First-principles data

| Formula | Symmetry | measured | Method | Result |
|---|---|---|---|---|
| Ra2CrWO6 | P-6m2, No. 187 | - | r2SCAN+U+rVV10 | ρ 9.23 g/cm³; signed distance to the hull of all other phases (positive above) 15 meV per atom |
| Rb2KMoF6 | Fm-3m, No. 225 | density 3.92 g/cm³ (elpasolite, powder) | r2SCAN+U | ρ 3.72 g/cm³; signed distance to the hull of all other phases (positive above) 12 meV per atom |
| Sr(ClO4)2 | C2/m, No. 12 | - | HSE06 | computed VBM–CBM gap 7.5 eV |
| CsMnCl3 | R-3m, No. 166 | formation enthalpy -228.8 kcal/mol (CsMnCl3-I, rhombohedral, 298 K, solution calorimetry) | r2SCAN | formation enthalpy -2.0 eV per atom |
| Rb2CuC3 | R3m, No. 160 | - | HSE06 | computed VBM–CBM gap 3.9 eV |
| brownmillerite Sr2Mn2O5 | Ima2, No. 46 | Sr2Mn2O5 (Pbam): ordered moment 3.44 μB (for Mn, at 20 K, by neutron diffraction, on a powder) | r2SCAN+U | maximum magnetic moment on an individual atom 3.19 μB; saturation magnetisation μ_0M_s 0.00 T; E(lowest non-FM order) − E(FM) -6 meV per magnetic atom |
| KTiF5 | Cmcm, No. 63 | - | PBE | computed VBM–CBM gap 4.5 eV |
| Pt3Cu6Zn9P2 | Amm2, No. 38 | - | r2SCAN | atomic volume 14 Å^3/atom |
| Te | I4_1/amd, No. 141 | - | PBE | total magnetic moment per atom 0.0 μ_B/atom |
| Fe2(OH)3Cl | Pm, No. 6 | - | r2SCAN+rVV10 | maximum magnetic moment on an individual atom 3.47 μB; saturation magnetisation μ_0M_s 0.96 T; E(lowest non-FM order) − E(FM) 56 meV per magnetic atom |
| Li5GeN3 | Imm2, No. 44 | Li5GeN3 (cubic, Ia-3): density 2.98 g/cm³ (X-ray) | PBEsol | ρ 3.07 g/cm³ |
| VAu5Ga2 | Pmc2_1, No. 26 | - | r2SCAN | atomic volume 17 Å^3/atom |
| Pt4B3 | Cm | - | PBE | formation enthalpy -0.1 eV per atom |
| Hg2GeS4 | I-4, No. 82 | - | r2SCAN+rVV10 | atomic volume 23 Å^3/atom |
| BaBe(OH)4 | I4_1/a, No. 88 | - | HSE06 | computed VBM–CBM gap 6.6 eV |
| Pt2B | P63/mmc | - | r2SCAN | computed VBM–CBM gap 0.0 eV |